Calculated properties

Ta3Pd (Pm-3n)
functional: PET-OMAD-S (machine-learned potential)
remark: without LO-TO splitting
highest optical phonon frequency at Γ: 241 cm^-1

AgCuGa$_2$O$_4$ (P$\bar{6}$m2, no. 187)
functional: r2SCAN
remark: without LO-TO splitting
highest optical phonon frequency at Γ: 741 cm^-1

tetragonal Ba2CdWO6 (I4/m, tetragonal), at 6 GPa
functional: PBEsol
remark: without LO-TO splitting
highest optical phonon frequency at Γ: 848 cm^-1
experimental value: Ba2CdWO6 (Fm-3m) at ambient pressure: highest zone-centre phonon = 845 cm⁻¹ (powder, Raman)

ordered GeS$_{0.5}$Se$_{0.25}$Te$_{0.25}$ (P4mm, no. 99)
functional: SevenNet-0 (machine-learned potential)
remark: without LO-TO splitting
highest optical phonon frequency at Γ: 243 cm^-1

Cd5S2Se3 (I-4m2)
functional: PBEsol
remark: without LO-TO splitting
highest optical phonon frequency at Γ: 273 cm^-1

ordered Sr$_{0.5}$Ca$_{0.5}$FBr (P$\bar{1}$, no. 2)
functional: r2SCAN
remark: without LO-TO splitting
highest optical phonon frequency at Γ: 414 cm^-1

WPd$_3$ (I4/mmm, no. 139), +2% [110] uniaxial strain
functional: PBEsol
remark: without LO-TO splitting
highest optical phonon frequency at Γ: 233 cm^-1

alpha-tungsten carbide, biaxially strained by +1.5% in the (11$\bar{2}$0) plane
functional: HSE06
remark: without LO-TO splitting
highest optical phonon frequency at Γ: 629 cm^-1

Cu$_2$HgSiSe$_4$ (I$\bar{4}$2m, no. 121)
functional: r2SCAN
remark: without LO-TO splitting
highest optical phonon frequency at Γ: 404 cm^-1

SnSe$_2$ (tin diselenide) (R$\bar{3}$m, no. 166), 6 GPa
functional: r2SCAN+rVV10
remark: without LO-TO splitting
highest optical phonon frequency at Γ: 263 cm^-1

Zn$_2$OS (Cm, no. 8)
functional: r2SCAN
remark: without LO-TO splitting
highest optical phonon frequency at Γ: 490 cm^-1

MnIn (P6/mmm, no. 191), -2% [11$\bar{2}$0] uniaxial strain
functional: SevenNet-0 (machine-learned potential)
remark: without LO-TO splitting
highest optical phonon frequency at Γ: 242 cm^-1